Computed values

DFT-PBEsol predicts that orthorhombic NiPd3Co4 in Amm2, no. 38 (-3% biaxial strain in the (001) plane) (remark: doubtful) has an E_strain of 25.48 meV atom⁻¹.
DFT-PBE predicts that monoclinic ordered Ge1.5Sn1.5N4 in Pm, no. 6 (+2% uniaxial strain along [001]) has an E_strain of 1.681 meV atom⁻¹ and a tension-positive uniaxial stress of 2.103 GPa.
DFT-PBE predicts that orthorhombic GaSbSe3 in Immm, no. 71 has a formation energy of -0.17 eV atom⁻¹.
PBE+D3(BJ) gives MgZnNI in R3m (at 12 GPa) a mean atomic volume of 14.8 A^3/atom.
DFT-PBEsol gives layered hexagonal AlN in P63/mmc an E − E_WZ of 91.58 meV atom⁻¹.
DFT-PBE predicts that a freestanding sheet of NiFI has a DOS within ~0.2 eV of E_F of 0.361 states/eV per atom, a spin polarisation near the Fermi level of -31.74 % and a max. atomic spin moment m_s of 1.345 μ_B.
DFT-PBEsol gives a sheet of SnZnSSe (on the lattice of SnCdSSe) a mean nearest-neighbor separation of 2.420 Å, a thickness d from the bottommost to the topmost atom of 2.607 Å and an average of the 3 shortest interatomic distances from the Zn site of 2.352 Å.
DFT-PBE gives trigonal TiZrHfN3 in P3m1, no. 156 a DOS within ~0.2 eV of E_F of 0.339 states/eV per atom.
PET-OMat-S+D3(BJ) (machine-learned potential) gives Be4Se3S in P-43m a mean atomic volume of 16.0 A^3/atom.
DFT-PBE gives cubic CuAl in Pm-3m, no. 221 (at 8 GPa) a unit-cell edge length a of 2.930 Å, a mass per unit volume of 5.973 g/cm³, a mean nearest-neighbor separation of 2.538 Å, a shortest Al–X distance (X in the first shell) of 2.538 Å, a longest center-to-vertex distance in the Al coordination polyhedron of 2.538 Å and a ΔV/V_0 of -5.542 %. In experiments on CuAl (η, C2/m) at ambient pressure, the density is 5.31 g/cm³.
DFT-PBE predicts that trigonal BaSi2 in P-3m1, no. 164 (on the lattice of CaSi2) has a lowest zone-center optical phonon frequency (negative if imaginary) of 173.9 1/cm.
DFT-PBE gives HgSeWO6 in P-421m (remark: doubtful: it includes the strain energy of another functional's geometry) a formation energy of -1.16 eV atom⁻¹.
DFT-PBEsol predicts that orthorhombic ordered Si0.5Sn0.5 in Fmmm, no. 69 (-1.2% biaxial strain in the (010) plane) has a longest center-to-vertex distance in the Sn coordination polyhedron of 2.744 Å and an out-of-plane strain ε_⊥ for the (010) orientation of 1.013 %.
DFT (LDA) predicts that trigonal ordered Sn0.5Ge0.5Se2 in P-3m1, no. 164 (remark: doubtful: it includes the strain energy of another functional's geometry) has a formation energy of -0.22 eV atom⁻¹.
PET-OMAD-S+D3(BJ) (machine-learned potential) gives brookite (TiO2) a mean atomic volume of 10.5 A^3/atom. Measurements on TiO2 (Pbca) find a volume of 10.72 Å³/atom (diffraction).
PBEsol0 predicts that triclinic Ta2NiO6 in P-1, no. 2 has a max. atomic spin moment m_s of 1.687 μ_B. Experiment gives Ta2NiO6 (P42/mnm) an ordered moment of 1.6 μB (for Ni, 1.5 K, neutron powder diffraction).
DFT (LDA) predicts that rhombohedral Sn2Cu3Co3 in R3m, no. 160 (on the lattice of Co3Au3Sn2) has a DOS within ~0.2 eV of E_F of 0.874 states/eV per atom, a spin polarisation near the Fermi level of -42.81 % and a max. atomic spin moment m_s of 1.444 μ_B.
DFT (r2SCAN) predicts that beta-Si3N4 (-2.4% biaxial strain in the (0001) plane, other dimensions held) has a low-frequency dielectric constant of 7.6. When unstrained Si3N4 (β, P63/m) is measured, the static permittivity is 7.9 (ceramic, 298 K).
PET-OMat-S (machine-learned potential) gives SiC in P3m1 (remark: without LO-TO splitting) a highest Γ-point phonon frequency of 942 1/cm. In experiments on SiC (3-layer polytype, F-43m), the highest zone-centre phonon is 795 cm⁻¹ (Raman).
hybrid DFT (HSE06) gives orthorhombic ordered Hf0.5Zr0.5NbO4 in C222, no. 21 a calculated bandgap energy of 0.00 eV.
DFT-PBEsol predicts that orthorhombic ordered Ta0.5Nb0.5MoP2 in Amm2, no. 38 (+1.5% biaxial strain in the (001) plane) has a DOS within ~0.2 eV of E_F of 0.479 states/eV per atom.
DFT-PBE gives CoPtGeSi in P21 a DOS within ~0.2 eV of E_F of 0.531 states/eV per atom.
revPBE gives cubic InLi3 in Fm-3m, no. 225 (+1.5% uniaxial strain along [110]) a calculated bandgap energy of 0.00 eV.
PBE+D3(BJ) predicts that trigonal ordered SnS1.25Se0.75 in P3m1, no. 156 (+1.6% biaxial strain in the (0001) plane) has an out-of-plane strain ε_⊥ for the (0001) orientation of -1.397 %.
DFT-PBEsol gives rhombohedral ordered Ga0.125Al0.875P in R3m, no. 160 (+2% biaxial strain in the (11-20) plane) a calculated E_g^dir of 1.932 eV.
DFT-PBEsol predicts that trigonal PtCuAsI in P3m1, no. 156 has a mean atomic volume of 20.4 A^3/atom.
DFT-PBEsol predicts that a freestanding sheet of MgCl2 has an E_vac − E_CBM of 2.17 eV.
DFT-PBEsol gives tetragonal CuIr in P4/mmm, no. 123 a formation energy of 0.28 eV atom⁻¹.
PBE+D3(BJ) gives tetragonal PbF4 in I4/mmm, no. 139 (at 2 GPa) a lowest zone-center optical phonon frequency (negative if imaginary) of 101.5 1/cm, an ε_∞ (isotropic average) of 3.168 and a zero-frequency electronic refractive index (directional average) of 1.780.
WC gives NbWMo2 in P2/m a DOS within ~0.2 eV of E_F of 0.471 states/eV per atom and an average Fermi velocity of 7.197 10⁵ m/s.
hybrid DFT (HSE06) gives GeSiO4 in Cmmm (+0.5% uniaxial strain along [100]) a calculated bandgap energy of 4.34 eV.
DFT-PBE gives monoclinic GeSi2N4 in Pm, no. 6 (+1.5% biaxial strain in the (100) plane, other dimensions held) a m_h* (harmonic average over directions) of 1.180 m₀, an E_strain of 7.734 meV atom⁻¹ and a mean in-plane stress σ_∥ (positive = tensile) of 7.191 GPa.